Formula  Space group  System  Functional  Remark  Result  experiment
C4H5NO4Se  P-1  in the unit cell of C4H5NO4S  LDA  -  calculated smallest direct gap 2.453 eV  -
Hg5Se4Te  P3m1  -  LDA  doubtful: it includes the strain energy of another functional's geometry  formation energy -0.17 eV/atom  -
Ti8NiZn3  P4/mmm  -  LDA  doubtful: it includes the strain energy of another functional's geometry  formation energy -0.19 eV/atom  -
BeCdSe2  I-42d  -  HSE06  -  calculated smallest direct gap 2.845 eV; shear modulus (Hill average) 30.90 GPa; Young's modulus (Hill average) 79.83 GPa; elastic constant C11 97.82 GPa; elastic constant C12 51.34 GPa; elastic constant C13 49.88 GPa  -
SrPbZn2O2S2  P3m1  +2.4% uniaxial strain along [11-20]  r²SCAN+rVV10  -  volume 19.2 Å³/atom  -
Li2YbErF8  I-4  -  r²SCAN  4f moments left out  largest spin moment on one atom 2.926 μB  -
Ti2S  P63/mmc  -  GGA-PBEsol  -  volume 15.5 Å³/atom  Ti2S (Pnnm): volume 14.72 Å³/atom (diffraction)
Ti6Ga2S  Fm-3m  -  GGA-PBEsol  -  lowest optical phonon at the zone centre (negative if imaginary) 110.7 cm⁻¹  -
Cs2PbZn2S4  C2/m  +0.8% biaxial strain parallel to (001)  revPBE0  -  calculated band gap 3.06 eV  -
TaNbIr6  P-6m2  +3% biaxial strain parallel to (0001)  r²SCAN  -  volume 15.5 Å³/atom  -
VMnSe5  P21/m  -  HSE06  doubtful: it includes the strain energy of another functional's geometry  formation energy -0.61 eV/atom  -
Mn2Zr2CSi2  I4/mmm  -  r²SCAN  doubtful  volume 14.9 Å³/atom  -
LaIrAs  I41md  uniaxial strain ∥ [100]: -4.5%, transverse dimensions constant  v2-sregTM  doubtful: the average over energy may be far from the value at the Fermi level itself, and can even change the other way  density of states within about 0.2 eV of the Fermi level 0.543 states/eV per atom  -
MoGe2 (molybdenum digermanide)  P6222  +0.75% biaxial strain parallel to (0001)  r²SCAN  -  strain normal to the (0001) plane -0.456 %  -
CdI2 (cadmium diiodide)  -  freestanding sheet  MS2  -  ionization energy 6.59 eV  -
FeCo8  I4/mmm  -0.8% [100] uniaxial strain  GGA-PBEsol  -  density of states within about 0.2 eV of the Fermi level 1.053 states/eV per atom; spin polarisation near the Fermi level -69.06 %; largest spin moment on one atom 2.534 μB; energy relative to the unstrained cell 0.647 meV/atom; uniaxial stress, positive in tension -2.369 GPa  -
Ta5CN4  R-3m  at a pressure of 3 GPa  r²SCAN  -  change in volume -0.879 %  -
LaCoNiGa5  C2/c  -  GGA-PBEsol  -  volume 16.5 Å³/atom  -
C7H8N4Te  P21  -2% biaxial strain in the (010) plane  rVV10  -  volume 10.8 Å³/atom  -
CsSnBiBr6  P312  -  GGA-PBEsol  -  volume 42.8 Å³/atom  -
L11 PtCu  R-3m  +0.8% biaxial strain parallel to (10-10)  OFR2  -  density of states within about 0.2 eV of the Fermi level 0.428 states/eV per atom; mean Fermi velocity 7.404 10⁵ m/s; energy relative to the unstrained cell 1.597 meV/atom; mean in-plane stress, positive in tension 2.777 GPa  -
1T-vanadium(IV) sulfide  -  -  r²SCAN+D3(BJ)  -  volume 16.8 Å³/atom  -
As2SSe2  R-3m  +1.2% [11-20] uniaxial strain  HSE06+D3  -  volume 22.0 Å³/atom  -
TaWMo2S8  Cm  -3.6% biaxial strain parallel to (100)  r²SCAN+D3(BJ)  -  volume 17.1 Å³/atom  -